With a learned potential, on a structure that the potential relaxed and DFT didn't, we obtain for Li₂WS₄ [No. 121] a volume by a learned potential, on a structure that it relaxed and DFT didn't of 23.95 Å³ per atom, a formation energy by a learned potential, on a structure that it relaxed and DFT didn't of -0.889 eV per atom and an energy above rivals by a learned potential, on a structure that it relaxed and DFT didn't of 160 meV per atom.
Calculations on Ni₂Bi [No. 51] with r²SCAN+rVV10 (remark: the magnetic order is undecided) yield a largest atomic moment of 0.86 μB, a magnetisation of 0.27 T, a size of the spin polarisation at Fermi level of 64 % and a lead of parallel spins over the best other order of 0.0 meV per magnetic atom.
Calculations on HfNi4As4 [P4/m] with r²SCAN+rVV10 yield a net moment of 0.00 μB per atom.
With DFT (r2SCAN), we obtain for marcasite-type cobalt diselenide(1 2 0) a work function of 5.30 eV.
Calculations on FeWBr₃Cl₃ [No. 51] with r²SCAN+U+rVV10 yield a net moment of 0.00 μB per atom.
With r²SCAN+rVV10, we obtain for BiIrO3 [P6322] an energy of formation of -0.86 eV per atom.
With r²SCAN+rVV10, we obtain for Co₃MnTa₄Te₈ [No. 156] (remark: the magnetic order is undecided) a largest atomic moment of 2.61 μB, a magnetisation of 0.00 T, a size of the spin polarisation at Fermi level of 0.00 % and a lead of parallel spins over the best other order of -3 meV per magnetic atom.
Calculations on TiMnFeAl [F-43m] with DFT (r2SCAN) yield a volume of 12.7 Å³ per atom.
With r²SCAN+U, we obtain for Ni₆TiO₈ [No. 225] a largest atomic moment of 1.67 μB, a magnetisation of 0.00 T and a lead of parallel spins over the best other order of -101.4 meV per magnetic atom.
Calculations on BiPtRhIrO6 [Cccm] with DFT (r2SCAN) yield a shear modulus of 80 GPa and a Young's modulus of 213 GPa.
With r²SCAN+U, we obtain for Fe₃GaO₆ [No. 155] a density of 5.52 g/cm³ and an energy above competing phases of 9 meV/atom.
With the learned potential PET-MAD, at its own relaxed structure and not DFT's, we obtain for Zn₄PF₅ [No. 85] a volume in a learned potential, at its own relaxed structure of 15.25 Å³ per atom, a formation energy in a learned potential, at its own relaxed structures of -1.854 eV per atom and an energy above rivals in a learned potential, at its own relaxed structures of 179 meV per atom.
With DFT (r2SCAN), we obtain for PaSc₂C₂ [No. 164] an energy of formation of -0.55 eV per atom.
Calculations on YZr₂Te₃ [No. 44] with r²SCAN+rVV10 yield an energy of formation of -1.20 eV per atom.
Calculations on LaMnFeGaGe [Imm2] with DFT (r2SCAN) yield a shear modulus of 53 GPa and a Young's modulus of 130 GPa.
With DFT (r2SCAN), we obtain for K4MgTi3S8 [R-3m] an energy of formation of -1.57 eV per atom.
Calculations on the (110) surface of NaSbF6 [Ia-3] with DFT (r2SCAN) yield an ionization potential of 10.46 eV.
With DFT (r2SCAN), we obtain for BeC₂ (beryllium dicarbide) [No. 191] a volume of 12.6 Å³ per atom.
With DFT (r2SCAN), we obtain for 3R-copper scandium oxide a volume of 12.7 Å³ per atom. In experiments on it, the volume is 12.75 Å³/atom (diffraction).
Calculations on VMo [No. 74] with DFT (r2SCAN) yield a bulk modulus of 234 GPa.
With r²SCAN+U+rVV10, we obtain for CuZn₃O₄ [No. 7] a shear modulus of 33 GPa and a Young's modulus of 91 GPa.
Calculations on NiTiB₆N₆F₆ [No. 147] with r²SCAN+rVV10 yield a computed band gap of 0.07 eV.
Calculations on Mo2SiO7 [P21/m] with r²SCAN+rVV10 yield a volume of 12.2 Å³ per atom.
Calculations on Co₃AsP [No. 11] with r²SCAN+rVV10 yield an energy of formation of -0.34 eV per atom.